DFT results

Crystal, Symmetry, Functional, Volume [Å³ per atom], measured
Sr2PtAg2, #63, r2SCAN, 26.7, -
Sr4N2ClF, #166, r2SCAN, 20.9, -
Hf6FeRh5, Cmmm, r2SCAN, 17.0, -
La2Zn2N3, #12, r2SCAN, 15.2, -
PuZrAs2, #166, r2SCAN, 22.6, -
U3HfSb5, P63/mcm, r²SCAN+rVV10, 25.9, -
InVF6, #163, r²SCAN+U, 13.1, -
RbNaScF5, C2/c, r2SCAN, 17.1, -
GdNi5, P6/mmm, r2SCAN, 13.3, volume = 13.76 Å³/atom (diffraction)
RbK4Np3O12, Im-3m, r2SCAN, 16.9, -
Rb(O2)2, #64, r2SCAN, 18.9, -
K5PuO6, #12, r2SCAN, 17.8, -
NbMnFeSi, #216, r2SCAN, 12.2, -
Y2MnRu2, #71, r2SCAN, 20.1, -
PuIrSn, #189, r2SCAN, 21.4, -
Ca3Ag2Zn9, #71, r2SCAN, 18.5, -
KTl2MgF5, #71, r2SCAN, 17.2, -
Ca8Zn2In, #44, r2SCAN, 32.4, -
Na2HfSnSe4, #10, r²SCAN+rVV10, 24.4, -
Au3Sn2Ge2, #12, r2SCAN, 21.9, -
Au6GaGe, #2, r2SCAN, 17.8, -
SrSn3Br8, R-3m, r²SCAN+rVV10, 34.5, -
Ca2C3, Fdd2, r2SCAN, 16.1, -
SrCa2YS4, P2/m, r2SCAN, 23.4, -
CsBe2NpCl8, #148, r²SCAN+rVV10, 25.9, -
Ru2GaSn, P4/mmm, r2SCAN, 15.0, -
Sc2Ni2Ga, #65, r2SCAN, 16.0, -
CaIr3Sn2, #191, r2SCAN, 19.8, -
KPu2I6, #162, r²SCAN+U, 48.5, -
RbLuMo2O8, #164, r2SCAN, 19.4, -
KLiMnBr6, #149, r²SCAN+U+rVV10, 30.1, -
Cs2KCeF6, #225, r²SCAN+U, 22.5, -